Within r2SCAN+rVV10, Cs2LiYBi2 (Ibam, No. 72) is found to have an average volume per atom of 40.8 A^3/atom. Within r2SCAN+rVV10, TlGeAsTe3 (P21/m, No. 11) is found to have an average volume per atom of 30.0 A^3/atom. CsBa2YI8 (P2/m, No. 10) was studied in r2SCAN+rVV10, where its average volume per atom equals 50.9 A^3/atom. Sc2Ni3Zn2 (R-3m, No. 166) was studied in DFT-r2SCAN, where its average volume per atom equals 14.7 A^3/atom. ordered Ni2Ga0.5Al0.5 (C2/m, No. 12) was studied in DFT-r2SCAN, where its average volume per atom equals 11.3 A^3/atom. Tl2AmP4O12 (I-4, No. 82) was studied in DFT-r2SCAN, where its average volume per atom equals 15.6 A^3/atom. Within DFT-r2SCAN, Ba9PdPt3 (P21/m) is found to have an average volume per atom of 44.9 A^3/atom. Within DFT-r2SCAN, CaRhAs2 (Pnma) is found to have an average volume per atom of 20.3 A^3/atom. In experiments on Eu2Cd2As3 (C2/m), the volume is 25.76 Å³/atom (300 K, diffraction). Eu2Cd2As3 (C2/m) was studied in r2SCAN+rVV10, where its average volume per atom equals 24.8 A^3/atom. Within DFT-r2SCAN, strontium digallide (SrGa2) (P6/mmm, No. 191) is found to have an average volume per atom of 25.7 A^3/atom. Al2Si2O7 (C2/m, No. 12) was studied in DFT-r2SCAN, where its average volume per atom equals 9.8 A^3/atom. SrMg3In2 (C2/m, No. 12) was studied in DFT-r2SCAN, where its average volume per atom equals 27.5 A^3/atom.